Simulation summary

PBEsol predicts that Mo8Al3B in #89 has an elastic constant C33 of 356.6 GPa, an elastic constant C44 of 131.0 GPa, a Poisson's ratio (Hill average) of 0.288, a longitudinal speed of sound in a polycrystal of 6.681 km/s, a transverse speed of sound in a polycrystal of 3.646 km/s and an elastic Debye temperature of 499.0 K. OFR2 gives GeSi7C2 in #160 ((0001) biaxial strain, ε = -2%) a volume of 15.9 Å³/atom. r2SCAN predicts that MgZn4S5 in #166 has a volume of 16.5 Å³/atom. PBE0 predicts that beta-Li3Sb ((001) in-plane biaxial strain of +3%, no out-of-plane cell relaxation) has a calculated smallest direct gap of 3.234 eV. Experimentally, Li3Sb (Fm-3m) has a smallest direct gap of 3.1 eV (film, optical).